BiCuOTe (space group P4/nmm); hybrid DFT (HSE06); volume 19.4 Å³/atom
Bi₇Se₉Br₃ (space group P3, trigonal); r2SCAN+rVV10; volume 30.9 Å³/atom
Hf2NF2 (space group P-3m1); r2SCAN+rVV10; volume 12.4 Å³/atom
Li₂Si₂O₅ (space group C2/c, monoclinic); DFT (r2SCAN); volume 11.3 Å³/atom; vs measured: Li2Si2O5 (Ccc2): volume = 11.23 Å³/atom (293 K, diffraction)
KNaV2N4 (space group P21/m); r2SCAN+rVV10; volume 13.4 Å³/atom
LiSc2NbO6 (space group Pmn21); DFT (r2SCAN); volume 11.6 Å³/atom
PtAl (space group I4/m); DFT (r2SCAN); volume 16.5 Å³/atom
NaAuS₂ (space group P4/mbm, tetragonal); DFT (r2SCAN); volume 21.6 Å³/atom
NaLiTe (space group Pnma, orthorhombic); r2SCAN+rVV10; volume 24.1 Å³/atom; vs measured: volume = 25.07 Å³/atom (diffraction)
KCoFeS₂ (space group I-4m2, tetragonal), spin polarization neglected; DFT (r2SCAN); volume 16.8 Å³/atom
EuPS₃ (space group P2₁/c, monoclinic); DFT (r2SCAN); volume 23.4 Å³/atom; vs measured: volume = 23.32 Å³/atom (diffraction)
Mn₂Ni₄AlSb (space group P4/mmm, tetragonal); DFT (r2SCAN); volume 12.8 Å³/atom